First-principles data

Task: estimate the GGA-PBEsol result for Rb (Im-3m).
Answer: V/N 86.2 Å³/atom
Measurements on it find a volume of 88.23 Å³/atom (77 K, diffraction).

Task: estimate the PET-OMAD-S (machine-learned potential) result for AlH3 (R-3c) (at 15 GPa).
Answer: V/N 6.3 Å³/atom
Experimentally, AlH3 (Pnnm) at ambient pressure has a volume of 9.52 Å³/atom (293 K, diffraction).

Task: estimate the PET-OMat-S (machine-learned potential) result for Li2CAs2 (I4/mmm).
Answer: wavenumber of the lowest-lying optical phonon at the Brillouin zone centre (negative if imaginary) 50.57 cm⁻¹

Q: What does GGA-PBEsol give for antifluorite K2Se (Fm-3m) (at 1 GPa)?
A: The compression modulus is 22 GPa.

Q: What does GGA-PBEsol give for rock-salt NbC (Fm-3m) (at 5 GPa)?
A: The V/N is 10.8 Å³/atom.
Measurements on NbC (Fm-3m) at ambient pressure find a volume of 11.16 Å³/atom (diffraction).

Task: estimate the GGA-PBEsol result for ordered K0.25Li0.75I (Pm-3m) (remark: doubtful: the cell and its end members may not have kept one structure).
Answer: energy relative to the composition-weighted average of KI and LiI in their Fm-3m forms 100.3 meV atom⁻¹

Q: What does PET-OMAD-S (machine-learned potential) give for TiAgAl2 (P4/mmm)?
A: The compression modulus is 108 GPa.

Q: What does DFT-LDA give for Ti2CS (P63/mmc)?
A: The V/N is 11.9 Å³/atom.
Experiment gives it a volume of 12.49 Å³/atom (diffraction).

Q: What does GGA-PBEsol give for cristobalite-like GeSe2 (I-42d)?
A: The electron effective mass m* is 0.55 m0.

Q: What does r²SCAN give for TaW2N3 (P-6m2) (remark: doubtful)?
A: The ab-plane electron-phonon resistivity at room temperature is 55.90 μΩ-cm, the c-axis electron-phonon resistivity at room temperature is 80.73 μΩ-cm, the EPC constant λ is 1.945 and the electronic mean free path ℓ at room temperature is 1.596 nm.

Q: What does GGA-PBEsol give for LiIrIn2 (Fm-3m)?
A: The compression modulus is 119 GPa.

Task: estimate the WC result for NbAs (P63/mmc).
Answer: density of states within about 0.2 eV of the Fermi energy 0.480 states/eV per atom and Fermi velocity averaged over the Fermi surface 2.607 10⁵ m/s